Simulation summary

Calculations on CdCO3 [R32] with r2SCAN yield a volume per atom of 11.7 Å³ per atom. As measured, CdCO3 (R-3c) has a volume of 11.39 Å³/atom (diffraction).
With r2SCAN, we obtain for ScTiGa2 [Fm-3m] a volume per atom of 17.3 Å³ per atom.
With HSE06, we obtain for TlBa2NbO6 [R-3] a formation energy of -2.41 eV per atom.
Calculations on NaMoO2 [R-3m] with r2SCAN+rVV10 yield a density of 6.04 g/cc, an energy above the lowest-energy combination of other phases of 111 meV atom⁻¹, an atomization energy per atom of 5.07 eV per atom and an electronic density of states at the Fermi level N(EF) of 0.11 per eV per atom.